Computed values

compound, space group, case, experimental value, method, remark, result
Mn2FePd, Pmm2, at 4 GPa, -, r2SCAN+SOC, -, magnetic moment per atom 2.80 μ_B/atom
Ti₂CuPd₅, "I4/mmm, #139", -, -, DFT (r2SCAN), -, min. optical phonon freq. at Γ (imag. as negative) 85.11 cm^-1
MoCu₂, "C2/c, #15", -, -, r2SCAN+rVV10, without LO-TO splitting, highest Γ-point phonon frequency 272 cm^-1
Fr₂MnI₂Cl₄, "I4/mmm, #139", (001)-plane biaxial strain: +0.5%, -, hybrid DFT (HSE06), -, "maximum local spin moment 3.733 μ_B; E(ε) − E(0) -38.26 meV per atom; average in-plane normal stress (+ tensile, − compressive) 0.138 GPa"
LaGdLu2Co4Si4, Imm2, -, -, DFT (r2SCAN), -, bulk modulus B 74 GPa
rock-salt ZrN, Fm-3m, -, volume 11.99 Å³/atom (diffraction), PET-OMAD-S (machine-learned potential), -, volume per atom 11.8 Å3/atom
BaSrPb₄Te₆, "C2/m, #12", -1.2% uniaxial strain parallel to [010], -, DFT-PBEsol, doubtful, mean electronic dielectric constant ε_∞ 15.83; long-wavelength refractive index n_∞ averaged over polarisation directions 3.978
Mg2SiO4, Fd-3m, -, "Mg2SiO4 (forsterite, Pnma): band gap 8.8 eV (298 K, approximate value)", DD-RSH-CAM, -, theoretical energy gap 9.19 eV
Hf₂ZrMoSi₂, "Fmm2, #42", -, -, r2SCAN+SOC, -, volume per atom 17.5 Å3/atom
Hg₅S₄Se, "I4̄, #82", -, -, DFT (r2SCAN), -, ρ_calc 7.526 g cm⁻³; nearest-neighbor distance averaged over all atoms 2.572 Å; unit cell dimension a 9.448 Å; lattice parameter c 5.983 Å; mean Hg-site bond distance (CN = 4) 2.589 Å
AuCu₄In, "P3m1, #156", -, -, PET-OMAD-S (machine-learned potential), -, polycrystalline shear modulus in the Voigt-Reuss-Hill approximation 31.12 GPa; Hill Young's modulus E_H 86.06 GPa; elastic stiffness constant C11 153.8 GPa; elastic stiffness constant C12 117.2 GPa; elastic stiffness constant C13 92.17 GPa; elastic stiffness constant C33 192.0 GPa
BaCu₂SiS₄, "I4̄2m, #121", -, -, DFT (r2SCAN), -, min. optical phonon freq. at Γ (imag. as negative) 48.82 cm^-1; mean electronic dielectric constant ε_∞ 6.341; long-wavelength refractive index n_∞ averaged over polarisation directions 2.518
BaLaCuO₄, "I4mm, #107", -, -, hybrid DFT (HSE06), doubtful: it relaxed to a cell whose proportions differ from the given one's by over 8%, min. optical phonon freq. at Γ (imag. as negative) 94.89 cm^-1
SrO2, Cmcm, on the lattice of CaO2, -, hybrid DFT (HSE06), -, theoretical energy gap 4.68 eV
CsClF6, R-3m, -, -, DFT (r2SCAN), doubtful, average electron effective mass 2.42 m_e
Cd₂HgS₂Se, "Imm2, #44", -, -, hybrid DFT (HSE06), -, theoretical lowest direct bandgap 1.207 eV
SrCa₃Zn₂, "P4mm, #99", -, -, PBEsol+SOC, -, "near-Fermi-level density of states (DOS, window half-width ≈ 0.2 eV) 0.810 states/eV per atom"
Mo2Si3C5, R3m, -, -, hybrid DFT (HSE06), -, theoretical energy gap 0.00 eV
In3GaAlN5, R3m, -, -, DFT-PBEsol, -, bulk modulus B 153 GPa
BaCaMg, "I4mm, #107", (110)-plane biaxial strain: +2%, -, DFT-PBEsol, -, min. optical phonon freq. at Γ (imag. as negative) 84.16 cm^-1
V₃W₅, "Im3̄m, #229", keeping the Ta₃W₅ lattice, -, OFR2, -, theoretical energy gap 0.00 eV
MnNi₅, "Cmmm, #65", under +2.25% shear between [100] and [010], -, optB86b-vdW, -, "near-Fermi-level density of states (DOS, window half-width ≈ 0.2 eV) 1.177 states/eV per atom; spin polarization around the Fermi energy -28.69 %; maximum local spin moment 3.161 μ_B"
Ca₃VO₄, "P2/c, #13", -, -, DFT-PBEsol, doubtful, average electron effective mass 0.99 m_e
Tl₃H₂Br, "Immm, #71", pressurized to 1.5 GPa, -, hybrid DFT (HSE06), -, "near-Fermi-level density of states (DOS, window half-width ≈ 0.2 eV) 0.191 states/eV per atom"